DFT-PBEsol gives monoclinic ordered Sn0.125Si0.875 [Cm] (+4.5% uniaxial deformation along [100]) a volume of 22.1 Å³/atom. DFT-PBEsol predicts that trigonal Zn5MgO6 [P3m1] (+1.5% uniaxial deformation along [1-100]) has a volume of 11.9 Å³/atom. DFT-PBE gives orthorhombic TiZr2HfN4 [Pmm2] (+2% uniaxial deformation along [100]) a volume of 11.6 Å³/atom. r2SCAN+rVV10 predicts that monoclinic Sn5CdS6 [Pm] has a volume of 23.7 Å³/atom. DFT (LDA) predicts that trigonal TiBr2 [P-3m1] has a volume of 21.6 Å³/atom. DFT-r2SCAN gives hexagonal B3V3N8 [P-6] (-3% uniaxial deformation along [1-100]) a volume of 9.6 Å³/atom. CHGNet 0.3.0+D3(BJ) (machine-learned potential) predicts that hexagonal K10N3I [P-6m2] (+3.6% uniaxial deformation along [0001]) has a volume of 35.9 Å³/atom. Experimentally, Ir (Fm-3m) at ambient pressure has a volume of 14.15 Å³/atom (diffraction). MEAM (force field) gives hcp Ir (under 10 GPa) a volume of 13.8 Å³/atom. Experiment gives NaBr (Fm-3m) a volume of 26.64 Å³/atom (diffraction). DFT-r2SCAN predicts that rock-salt NaBr [Fm-3m] has a volume of 26.2 Å³/atom. Measurements on HfO2 (P21/c) find a volume of 11.53 Å³/atom (diffraction). DFT-PBE predicts that m-HfO2 has a volume of 11.6 Å³/atom. PET-OMat-S (machine-learned potential) gives trigonal AlGa2As2Sb [P3m1] (+1.5% uniaxial deformation along [11-20]) a volume of 25.9 Å³/atom. DFT-PBEsol gives hexagonal Ir6TiBaSi4 [P6/mmm] a volume of 16.3 Å³/atom.